First-principles data

- BiSc2SbO8 (Imm2): an optimally tuned hybrid with spin-orbit coupling calculated band gap 2.5 eV
- InAlO3 (C2/m): HSE06 calculated band gap 4.3 eV
- B2AsP (I-42d): HSE06+D3 calculated band gap 1.8 eV
- Pt2AgAu3 (Cmcm): r²SCAN+rVV10 calculated band gap 0.0 eV
- Ba6ZrO8 (Fm-3m): HSE06 calculated band gap 4.0 eV
- KGaH3 (P21/c): DD-r²SCANH with spin-orbit coupling calculated band gap 5.8 eV
- KCuZnTiSe3S (Ama2): HSE06 calculated band gap 2.5 eV
- Mg2HfSn3I14 (P1): HSE06 calculated band gap 2.4 eV
- TaMoSe (P4/nmm): optB86b-vdW calculated band gap 0.0 eV
- ordered CsRbBa0.5Sr0.5ThO4 (P2): HSE06 calculated band gap 4.5 eV
- inverse spinel Cd2SnO4 (Imma): HSE06 calculated band gap 1.9 eV
- Li4In6Se11 (C2): HSE06 calculated band gap 2.1 eV
- ThCo3Si2 (P6/mmm): r2SCAN calculated band gap 0.0 eV
- Ta3S4 (P3m1): r²SCAN+rVV10 calculated band gap 0.0 eV
- OsC3O3F2 (P31), start: r²SCAN: GW (G₀W₀@r²SCAN) calculated band gap 7.1 eV
- KSr2Ni5Ge5 (P4/mmm): r²SCAN+rVV10 calculated band gap 0.0 eV
- CsNO2 (P3121): DD-RSH-CAM with spin-orbit coupling calculated band gap 7.7 eV
- GaSi2As (R3m): HSE06 with spin-orbit coupling calculated band gap 1.2 eV
- ZnAlPSe (Pmn21): HSE06 calculated band gap 2.8 eV
- LiTiSiO4 (Pnma): HSE06 calculated band gap 3.0 eV
- In2Se3 (R3m): HSE06 calculated band gap 1.3 eV [experiment: band gap = 1.25 eV (alpha (3R), rhombohedral layered, 300 K, scanning tunnelling spectroscopy)]
- bismuthinite (Bi2S3): vdW-DF-cx calculated band gap 1.2 eV [experiment: band gap = 1.25 eV (orthorhombic)]
- KSrCaYTe4 (Imma): HSE06 calculated band gap 2.1 eV
- V2O5 (P63/m): HSE06 calculated band gap 3.6 eV [experiment: V2O5 (orthorhombic, Pmmn): optical gap = 2.2 eV (single crystal, optical absorption edge)]